Simulation summary

orthorhombic Be₃Ge₂Li₆Si (Imm2)
functional: SevenNet-l3i5 (machine-learned potential)
formation energy: -0.22 eV/atom

Cs2IrCl4Br2 (I4/mmm), (100) surface, 7.4 Å film
functional: r²SCAN
surface energy: 0.13 J/m2

(110)-oriented monoclinic BaCu₂Sr₃ surface (C2/m), 8.3 Å film
functional: vdW-DF2
calculated band gap: 0.00 eV

cubic Li₉NS₃ (Pm3̄m), Co substituting for Li (8-fold site), 1 in 36
functional: HISS
calculated widest gap near the Fermi level: 2.709 eV
calculated gap between filled and empty levels: 2.709 eV
net spin moment of the cell: 2 μB
largest spin moment on one atom: 1.814 μB

BO₃Sb, Zn substituting for Sb in a sheet, 1 in 6
functional: LDA
remark: doubtful
net spin moment of the cell: 0.152 μB
largest spin moment on one atom: 0.027 μB

monoclinic BiLaO₃ (P2₁/c)
functional: PBEsol
calculated widest gap near the Fermi level: 1.900 eV
calculated gap between filled and empty levels: 1.900 eV

Al₇Ta₆, (101̄1)-oriented slab, about 13 Å thick, with Ga for the outermost Al
functional: PBEsol
density of states within about 0.2 eV of the Fermi level: 0.620 states/eV per atom

rhombohedral Al₄Cu₂Ti (R3m), Mo substituting for Ti, 1 in 4
functional: HISS
density of states within about 0.4 eV of the Fermi level: 0.304 states/eV per atom

Sn2GeTe2Se2 (C2/m)
functional: PET-OMAD-S (machine-learned potential)
volume: 27.4 Å³/atom

(010)-oriented eta-AuSn₄ surface (Ccce), 17.6 Å film
functional: r²SCAN
work function: 4.12 eV

cubic barium iron niobate (Fm3̄m), N substituting for O, 1 in 24
functional: r2SCAN+rVV10
remark: not the ground state
substitution energy: 4.74 eV

monoclinic CrF₄Na₂ (P2₁/c)
functional: HSE06
volume: 13.0 Å³/atom
experiment: volume 12.92 Å³/atom (diffraction)

monoclinic S₄Te₂VZr₂ (Cm), nanosheet, 1 layer
functional: GAM
net magnetic moment: 0.17 μB/atom

rhombohedral cadmium cyanamide (R3̄m), Al substituting for C, 1 in 16
functional: LDA
remark: doubtful: it includes the strain energy of another functional's geometry
substitution energy: 1.73 eV

VNi3 (Pmmn), (100) surface, 8.1 Å film
functional: LDA
remark: doubtful: it includes the strain energy of another functional's geometry
surface energy: 2.70 J/m2

hexagonal CoMg₆Sn₂ (P6̄2m), neutral Sn on the Mg site (13-fold site), 27-atom cell, from the pure elements
functional: vdW-DF-cx
remark: doubtful: it includes the strain energy of another functional's geometry
formation energy: 0.14 eV

ScZr2Fe (P4mm), Hf substituting for Zr (13-fold site), 1 in 16
functional: r2SCAN+SOC
density of states within about 0.4 eV of the Fermi level: 0.829 states/eV per atom

triclinic Sc₈Se₅Te₇ (P1)
functional: HSE06
formation energy: -1.65 eV/atom

CaRu6P4 (P-6m2), O substituting for P (9-fold site), 1 in 12
functional: r²SCAN
density of states within about 0.4 eV of the Fermi level: 0.624 states/eV per atom

D019 InNi₃
functional: WC
density of states within about 0.4 eV of the Fermi level: 1.174 states/eV per atom
spin polarisation near the Fermi level: -21.08 %
largest spin moment on one atom: 0.177 μB

(101̄1)-oriented trigonal dititanium nitride surface (P3̄1m), 12.9 Å film
functional: HSE06
density of states within about 0.2 eV of the Fermi level: 0.470 states/eV per atom

Fe3SnGe (R-3m)
functional: MS-B86bl
net magnetic moment: 1.20 μB/atom

(001)-oriented tetragonal CrPd₄ surface (I4/m), 5.8 Å film
functional: MS1
remark: not the ground state
net magnetic moment: 0.66 μB/atom

tetragonal B₂Cr₃ (P4/mbm)
functional: r²SCAN
density of states within about 0.4 eV of the Fermi level: 0.727 states/eV per atom

TaCoNiSi3 (R3m)
functional: r²SCAN
formation energy: -0.42 eV/atom

monoclinic Ge₆SiSn (Cm), Sb substituting for Ge (site 4 of 12), 1 in 36
functional: r²SCAN
substitution energy: 0.87 eV

rhombohedral Ca₃Ni₇Si₂ (R3̄m)
functional: HSEsol
volume: 14.3 Å³/atom

CoGeTe (Pbca), neutral Te-on-Ge antisite, 24-atom cell, from the pure elements
functional: optPBE-vdW
remark: doubtful: it includes the strain energy of another functional's geometry
formation energy: 1.19 eV

(001)-oriented monoclinic ferric arsenate surface, 11.0 Å film
functional: r²SCAN
remark: not the ground state
net magnetic moment: 0.72 μB/atom

orthorhombic Ge₆Mo₂Ti (C222), Al substituting for Ge (next to 5 Ge, 2 Mo and 3 Ti), 1 in 24
functional: PBEsol
density of states within about 0.4 eV of the Fermi level: 0.409 states/eV per atom

triclinic As₃GaIn₃P (P1), Sb substituting for As (next to 4 In), 1 in 12
functional: PBEsol
substitution energy: 0.54 eV

AgCuAu2Sn2 (Cmme), (010) surface, 19.9 Å film
functional: LDA
calculated band gap: 0.00 eV